| Compound | Space group | Method | Remark | V/N [A^3/atom] | observed |
|---|---|---|---|---|---|
| ScBi2O4I | P4/mmm | MACE-MPA-0 (machine-learned potential) | - | 18 | - |
| Sc₂CuAgO₄ | C2/m | SevenNet-0 (machine-learned potential) | - | 14 | - |
| ordered Hf₁.₅Ti₀.₅Pt₉In | I4mm | r²SCAN | - | 16 | - |
| LiO | Pnma | HSE06 | - | 8 | LiO (P63/mmc): volume 8.37 Å³/atom (diffraction) |
| Co4W2Si3Ge | Amm2 | r²SCAN | - | 12 | - |
| PbTi2SnO6 | Amm2 | r²SCAN | - | 13 | - |
| NaZnHgGaO₄ | I-4 | MACE-MPA-0+D3(BJ) (machine-learned potential) | - | 14 | - |
| Ti₂F₃Br₃ | Amm2 | HSE06+D3 | - | 24 | - |
| In3Ga3N5As | Cm | r²SCAN | - | 15 | - |
| La₃As₂S | Immm | r2SCAN+SOC | - | 28 | - |
| Sc₄FeRh₃ | I4/mmm | r²SCAN | - | 16 | - |
| MnIr₃ | Pm-3m | SevenNet-0 (machine-learned potential) | - | 14 | - |
| Zr2SiGeO8 | I-4m2 | MACE-MPA-0+D3(BJ) (machine-learned potential) | - | 12 | - |
| Y3Ir2NiAl3 | P-62m | r²SCAN | - | 19 | - |
| Ruddlesden–Popper Sr3Ti2O7 | I4/mmm | r²SCAN | - | 13 | volume 12.92 Å³/atom (diffraction) |
| PtTa₂S₂Se₄ | C2/m | r2SCAN+D3(BJ) | - | 21 | - |
| ordered Al₀.₃₇₅In₀.₆₂₅P₀.₂₅Sb₀.₇₅ | Pm | PBEsol | - | 30 | - |
| ordered CdSi₀.₅Ge₀.₅P₂ | I-4 | HSE06 | - | 22 | - |
| ordered Hf₀.₅Ti₀.₅O₂ | P2/c | r²SCAN | doubtful: the cells may differ in a second way, such as a distortion that only some of them made, so their differences needn't come from the stated change | 11 | - |
| Cu₂HgSiTe₄ | Pmn2₁ | HSE06 | - | 28 | - |
| ZnO | R3m | HSE06 | - | 12 | ZnO (P63mc): volume 11.90 Å³/atom (293 K, diffraction) |
| WMo₂O₆ | P4₂/mnm | r²SCAN | - | 11 | - |
| Cu₂GeSTe₂ | Imm2 | r²SCAN | - | 24 | - |
| Ni₂CoCu₅Al₈ | Amm2 | MACE-MPA-0 (machine-learned potential) | - | 13 | - |
| Hf2TiSSe5 | P1 | rev-vdW-DF2 | - | 23 | - |
| YGaGe | P3m1 | r2SCAN+D3(BJ)-ATM | - | 21 | - |
| Cs₂MnI₆ | Fm-3m | r²SCAN | - | 43 | - |
| ScInCrWO₈ | P3m1 | LDA+U | - | 16 | - |
| ordered BaSi₀.₅Ge₀.₅N₂ | I-4 | PBEsol | - | 15 | - |
| La₅TaNbO₁₂ | C2 | PBEsol | - | 15 | - |
| Ni₂B | Pnma | r2SCAN+rVV10 | - | 9 | Ni2B (I4/mcm): volume 8.82 Å³/atom (diffraction) |
| YScAuAg | F-43m | PET-MAD-S 1.6 (machine-learned potential) | - | 22 | - |